{"compound": "orthorhombic Na2HfF6", "space_group": "Fddd, orthorhombic", "method": "HSE06 hybrid DFT", "calculated Eg^dir [eV]": 9.51}
{"compound": "orthorhombic CsFe2TeSe2", "space_group": "Cmcm, orthorhombic", "method": "r2SCANh", "calculated Eg^dir [eV]": 1.98, "density ρ [g/cm^3]": 4.71}
{"compound": "tetragonal Cs2NaBiI6", "space_group": "I4/m, tetragonal", "method": "HSE06 hybrid DFT", "calculated Eg^dir [eV]": 3.33}
{"compound": "S3O5F6", "space_group": "P1", "method": "r2SCAN+D4", "calculated Eg^dir [eV]": 4.19}
{"compound": "orthorhombic NaVTeO6", "space_group": "Imma, orthorhombic", "method": "r2SCAN meta-GGA", "calculated Eg^dir [eV]": 1.94}
{"compound": "RbLuTe2", "space_group": "R-3m", "method": "HSE06 hybrid DFT", "calculated Eg^dir [eV]": 2.96}
{"compound": "hexagonal LiBeSb", "space_group": "P63mc, hexagonal", "method": "r2SCANh", "calculated Eg^dir [eV]": 1.86, "calculated band gap with SOC [eV]": 1.30, "density ρ [g/cm^3]": 4.53, "E_compound − E_competing phases [meV atom⁻¹]": 15}
{"compound": "orthorhombic Fr3Ni2Cl7", "space_group": "Cmmm, orthorhombic", "method": "r2SCAN+U", "calculated Eg^dir [eV]": 3.03}
{"compound": "orthorhombic PbWO4", "space_group": "Cmc21, orthorhombic", "method": "HSE06 hybrid DFT", "calculated Eg^dir [eV]": 3.03, "density ρ [g/cm^3]": 8.97, "E_compound − E_competing phases [meV atom⁻¹]": 81, "expt.": "PbWO4 (scheelite, I41/a): band gap = 3.9 eV; PbWO4 (tetragonal, I41/a): density = 8.28 g/cm³"}
{"compound": "LaFeH7", "space_group": "R3m", "method": "HSE06 hybrid DFT", "calculated Eg^dir [eV]": 3.54}
{"compound": "orthorhombic BaCuCrS3", "space_group": "Cmcm, orthorhombic", "method": "r2SCAN meta-GGA", "calculated Eg^dir [eV]": 0.57}
{"compound": "hexagonal ScAl3C3", "space_group": "P63/mmc, hexagonal", "method": "HSE06 hybrid DFT", "calculated Eg^dir [eV]": 2.30}
{"compound": "Eu3BiO6", "space_group": "R3", "method": "r2SCAN+rVV10", "calculated Eg^dir [eV]": 0.33}
{"compound": "szmikite (MnSO4·H2O)", "method": "r2SCAN+U", "calculated Eg^dir [eV]": 4.57}
{"compound": "cubic Cs2BeSiO4", "space_group": "F-43m, cubic", "method": "HSE06 hybrid DFT", "calculated Eg^dir [eV]": 7.43}
{"compound": "rhombohedral CsLuS2", "space_group": "R-3m, rhombohedral", "method": "r2SCANh", "calculated Eg^dir [eV]": 3.77, "density ρ [g/cm^3]": 5.55}
{"compound": "hexagonal Na2CrO2F", "space_group": "P63mc, hexagonal", "method": "DFT (PBE)", "calculated Eg^dir [eV]": 1.85}
{"compound": "trigonal Cr2CCl2", "space_group": "P-3m1, trigonal", "method": "HSE06+D3", "calculated Eg^dir [eV]": 2.55, "density ρ [g/cm^3]": 4.31}
{"compound": "monoclinic Ca2CoWO6", "space_group": "P21/c, monoclinic", "method": "r2SCAN+U", "calculated Eg^dir [eV]": 2.89}
{"compound": "tetragonal Cd4MnTe5", "space_group": "I-4, tetragonal", "method": "HSE06 hybrid DFT", "calculated Eg^dir [eV]": 1.93, "expt.": "Cd0.8Mn0.2Te (alloy, F-43m): band gap = 1.9 eV (0 K, band-edge photoluminescence)"}
{"compound": "orthorhombic Cr2F5", "space_group": "Cmmm, orthorhombic", "method": "r2SCAN+U", "calculated Eg^dir [eV]": 2.96}
{"compound": "Li2Sr2Te3", "space_group": "R-3m", "method": "DFT (PBE)", "calculated Eg^dir [eV]": 2.78}
{"compound": "orthorhombic Rb2AgVSe4", "space_group": "Fddd, orthorhombic", "method": "HSE06 hybrid DFT", "calculated Eg^dir [eV]": 2.09}
{"compound": "tetragonal K7Ni2Cl4F7", "space_group": "I4/mmm, tetragonal", "method": "r2SCAN meta-GGA", "calculated Eg^dir [eV]": 3.08}
{"compound": "LuBiO3", "space_group": "P4/nmm", "method": "r2SCANh", "calculated Eg^dir [eV]": 1.28, "density ρ [g/cm^3]": 9.25}
{"compound": "trigonal Mg3Bi2", "method": "HSE06 hybrid DFT", "calculated Eg^dir [eV]": 0.31}
{"compound": "cubic KUOsO6", "space_group": "F-43m, cubic", "method": "r2SCAN+U", "calculated Eg^dir [eV]": 0.58}
{"compound": "rhombohedral K3As7", "space_group": "R3m, rhombohedral", "method": "HSE06 hybrid DFT", "calculated Eg^dir [eV]": 1.69}
{"compound": "monoclinic CsCu3Te2", "space_group": "C2/m, monoclinic", "method": "HSE06 hybrid DFT", "calculated Eg^dir [eV]": 1.06}
{"compound": "rhombohedral Co3SbO6", "space_group": "R3, rhombohedral", "method": "r2SCAN+U", "calculated Eg^dir [eV]": 2.57}
{"compound": "K2NaAlH6", "space_group": "Fm-3m", "method": "DFT (PBE)", "calculated Eg^dir [eV]": 2.76}
{"compound": "rhombohedral AgMnF4", "space_group": "R-3, rhombohedral", "method": "DFT (PBE)", "calculated Eg^dir [eV]": 1.68}